Computed values

| Crystal | Symmetry | Case | Method | Remark | Volume [Å³/atom] | experimental value |
|---|---|---|---|---|---|---|
| CSi2SrW2 | P4/mmm | - | SOGGA11 | - | 17 | - |
| ordered In0.6Ga0.4Sb | R3m | - | r²SCAN | - | 33 | - |
| Pt4Sb | I4/m | - | PBEsol | - | 16 | - |
| ZrTe (zirconium monotelluride) | P4/nmm | - | rVV10 | - | 26 | ZrTe (P-6m2): volume 23.63 Å³/atom (diffraction) |
| Ge5SSe3Te | R3m | -0.5% biaxial strain parallel to (0001) | PET-OMAD-S (machine-learned potential) | - | 22 | - |
| Al3AuCa3Si2 | P-62m | - | r²SCAN | - | 20 | - |
| CaMn2O8 | P-3m1 | - | HSE06+D3 | doubtful: it relaxed to a cell whose proportions differ from the given one's by over 8% | 16 | - |
| scheelite-type ScVO4 | I41/a | +0.75% biaxial strain in the (001) plane | SG4 | - | 10 | unstrained ScVO4 (I41/amd): volume 11.79 Å³/atom (296 K, diffraction) |
| Ag3AlZn2 | Cmmm | - | PBEsol | - | 15 | - |
| Al4BP5 | R3m | - | r²SCAN | - | 19 | - |
| Ir3Mo | P63/mmc | -1.2% biaxial strain parallel to (11-20) | OFR2 | - | 14 | unstrained Ir3Mo (P63/mmc): volume 14.29 Å³/atom (diffraction) |
| Ag2AlGaZr2 | P-6m2 | - | SG4 | - | 18 | - |
| Ag2GaZn | Cmmm | - | r²SCAN | - | 16 | - |
| CdLiNaO2 | C2/m | +2.25% biaxial strain parallel to (001) | MACE-MPA-0 (machine-learned potential) | - | 14 | - |
| AlBN2 | Pmn21 | -1% biaxial strain parallel to (001) | BEEF-vdW | - | 8 | - |
| Bi2Te3-type In2Te3 | R-3m | - | r²SCAN+rVV10 | - | 31 | In2Te3 (F-43m): volume 35.18 Å³/atom (diffraction) |